Computed values

Hg3S2Se [P3m1] | mBJ | calculated Eg^dir 0.243 eV
TiO2 [P42/nmc], on the lattice of ZrO2 | GW (G₀W₀@PBE) | calculated bandgap 2.8 eV [experimental value: unstrained TiO2 (phase not stated): band gap = 3.03 eV (300 K)]
ordered In0.25Ga0.25Al0.5N [Pm], -0.75% uniaxial strain along [100] | PBEsol (remark: without LO-TO splitting) | maximum zone-center phonon frequency (no LO-TO splitting) 726 cm^-1
ordered Ga0.5Al0.5N [P3m1], +1.5% biaxial strain in the (11-20) plane | PBE | strain along the (11-20) plane normal -0.812 %
ordered Sn0.75Si0.25Se2 [P-3m1] | MACE-MPA-0+D3(BJ) (machine-learned potential) (remark: without LO-TO splitting) | maximum zone-center phonon frequency (no LO-TO splitting) 340 cm^-1
Pd2Cu3 [P4/mmm] | LDA | cell volume per atom 12 A^3/atom
ordered In0.5Ga0.5S0.5Se0.5 [P-6m2], +1.5% biaxial strain in the (0001) plane, other dimensions held | r²SCAN+D4 | strain energy 4.012 meV per atom | mean in-plane stress (negative in compression) 1.621 GPa
ordered Ba0.5Ca0.5TiO3 [Fm-3m], +2.4% biaxial strain in the (001) plane, other dimensions held | PBEsol | electron effective mass m* 0.58 m_0
Hf3N2O3 [Cmcm], +2.25% uniaxial strain along [001], other dimensions held | PBEsol | calculated bandgap 3.3 eV
VNbO4 [Pmma] | r2SCAN | formation enthalpy -2.6 eV per atom
tantalum diarsenide [P6222] | PBEsol | ρ 11.17 g/cm³ | mean nearest-neighbor separation 2.776 angstrom | cell length a 4.863 angstrom | lattice constant c 7.200 angstrom | avg. NN distance at the As site (10 neighbors) 2.796 angstrom [experimental value: TaAs2 (NbAs2 type, C2/m): density = 10.34 g/cm³ (X-ray density, X-ray diffraction)]
GeZrO4 [Cmmm], +1% uniaxial strain along [010] | PBEsol | low-frequency dielectric constant 26
full-Heusler FeCo2In, at 9 GPa | PBE (remark: doubtful) | electronic DOS in a window of about ±0.2 eV centered on the Fermi energy 0.321 states/eV per atom | electron spin polarization in an energy window around EF 28.80 %
lithium fluoride, at 7.5 GPa | WC | cell volume per atom 8 A^3/atom [experimental value: LiF (Fm-3m) at ambient pressure: volume = 8.17 Å³/atom (diffraction)]
HfMoN2 [P-3m1], -2% biaxial strain in the (11-20) plane | PBE | electronic DOS in a window of about ±0.2 eV centered on the Fermi energy 0.303 states/eV per atom | strain energy 18.14 meV per atom | mean in-plane stress (negative in compression) -13.32 GPa
In4GaAlSb6 [Cm] | PET-OMat-S+D3(BJ) (machine-learned potential) | formation enthalpy 0.0 eV per atom
TiVO4 [P21/c] | PBE | electronic DOS in a window of about ±0.4 eV centered on the Fermi energy 0.413 states/eV per atom | electron spin polarization in an energy window around EF 88.41 % | highest spin moment of any atom 0.910 μ_B
alumina [R3m], +0.75% biaxial strain in the (0001) plane | HSE06@PBE | calculated Eg^dir 5.906 eV [experimental value: unstrained Al2O3 (R-3c): band gap = 8.8 eV]
AlB3P4 [Imm2] | LDA | cell volume per atom 17 A^3/atom
Cs4Cu6Te5 [P31m] | PBE | calculated bandgap 1.9 eV
TaSnSe4, sheet, +4.8% biaxial strain in its plane | PBEsol | mean nearest-neighbor separation 2.637 angstrom | height difference Δz between the highest and lowest atoms 3.254 angstrom | distance from tantalum to the closest atom in its first coordination shell 2.592 angstrom | longest Ta–neighbour distance in the first coordination sphere 2.633 angstrom
GeBiSb3Te7 [P3m1] | rVV10 (remark: doubtful: the gap is so narrow that the bands may be inverted) | hole effective mass (harmonic mean over directions) 0.059 m_0
Hf3SnO8 [P-4m2], at 2 GPa | PBEsol | calculated Eg^dir 2.688 eV
ordered AlSe0.75S0.25, sheet | PBE+D3(BJ) | calculated bandgap 1.9 eV
ordered Hf0.25Zr0.75Se2 [Cmmm] | PBE | electronic DOS in a window of about ±0.4 eV centered on the Fermi energy 0.411 states/eV per atom
In2PAs [Pm] | PBE+D3(BJ) (remark: doubtful: it includes the strain energy of another functional's geometry) | relative energy vs. the Pm ordering with 44% heteroatomic pairs -0.357 meV per atom
Al2AsSb [P3m1], -3% biaxial strain in the (0001) plane | WC | cell volume per atom 25 A^3/atom
Zr2Nb3C2N3 [I4mm] | PBE | electronic DOS in a window of about ±0.2 eV centered on the Fermi energy 0.375 states/eV per atom
TiMoS2Se2 [P-6m2] | GFN1-xTB (tight binding) | cell volume per atom 19 A^3/atom
Si2CGe [R3m], -1.5% uniaxial strain along [0001] | LDA | cell volume per atom 14 A^3/atom
YSc4N5 [Immm], -0.8% biaxial strain in the (001) plane | PBEsol | strain energy 2.308 meV per atom | mean in-plane stress (negative in compression) -3.739 GPa
ScCu2InO4 [C2/m], +2% uniaxial strain along [001] | PBEsol | strain energy 2.036 meV per atom | uniaxial stress (tension positive) 2.659 GPa